First-principles data

With SevenNet-l3i5+D3(BJ) (machine-learned potential), we obtain for Mg3ZnSn2Si2O12 (P1) a bulk modulus K of 104 GPa. With r2SCAN, we obtain for In3GaPAs3 (P3m1, No. 156) (+1.5% (0001) biaxial strain, out-of-plane dimension fixed) an E_strain of 5.293 meV/atom and an average in-plane stress (σxx + σyy)/2 (tensile > 0) of 2.126 GPa. Calculations on PtCo3Ga4 (R3) (no spin) with r2SCAN yield a N(E) within ~0.4 eV of EF of 0.779 states/eV per atom and a total energy with respect to the ferromagnetically initialised solution of 150.7 meV per Co atom. With r2SCAN, we obtain for BaScSiF (P4/nmm, No. 129) a bulk modulus K of 44 GPa. Calculations on CaNaAuGeS4 (C2, No. 5) with PBEsol yield a calculated lowest direct band-gap energy E_dir of 1.545 eV. With PBEsol, we obtain for Tl2BaPtO4 (I-4m2) (on the lattice of K2BaPtO4) (remark: doubtful: a missing or small moment may come from starting with too little spin, or none) a N(E) within ~0.2 eV of EF of 1.189 states/eV per atom. Calculations on the vanadium titanium tantalum silicide VTiTaSi3 (Imm2, No. 44) with r2SCAN yield a N(E) within ~0.2 eV of EF of 0.644 states/eV per atom. Calculations on C18H12ClN3O3 (P-1, No. 2) (at 8 GPa) with HSE06+D3(BJ) yield a lowest zone-center optical phonon frequency (negative if imaginary) of 37.96 cm^-1. With MEAM (force field), we obtain for B20 PtAl (P213, No. 198) (+1.5% axial strain in the [110] direction) a volume per atom of 15 Å^3/atom. Calculations on the potassium aluminum telluride KAlTe2 (I4/mcm, No. 140) with r2SCAN+D3(BJ) (remark: doubtful: it includes the strain energy of another functional's geometry) yield an energy difference ΔE with respect to the C2/c phase of -32.88 meV/atom. With r2SCAN, we obtain for Na3TaF8 (C2/c) (at 6 GPa) a volume per atom of 11 Å^3/atom. Experiment gives Na3TaF8 (C2/c) at ambient pressure a volume of 12.28 Å³/atom (153 K, diffraction). Calculations on GeAs4STe6 (P-3m1, No. 164) (under biaxial strain of +0.5% in the (0001) plane) with r2SCAN+rVV10 yield a lattice strain perpendicular to the (0001) planes of -0.553 %. With WC, we obtain for KAuSe2O8 (P-1, No. 2) (remark: doubtful) a mh* (harmonic average over directions) of 4.244 m₀. With MACE-MPA-0 (machine-learned potential), we obtain for YRu3AlSn intermetallic (P63/mmc, No. 194) (under biaxial strain of +1.2% in the (0001) plane) a volume per atom of 18 Å^3/atom. Calculations on Ge7C3 (Cm, No. 8) with r2SCAN (remark: doubtful) yield a N(E) within ~0.2 eV of EF of 0.076 states/eV per atom. With rev-vdW-DF2, we obtain for InB5N4P2 (P-6m2) a N(E) within ~0.4 eV of EF of 0.155 states/eV per atom.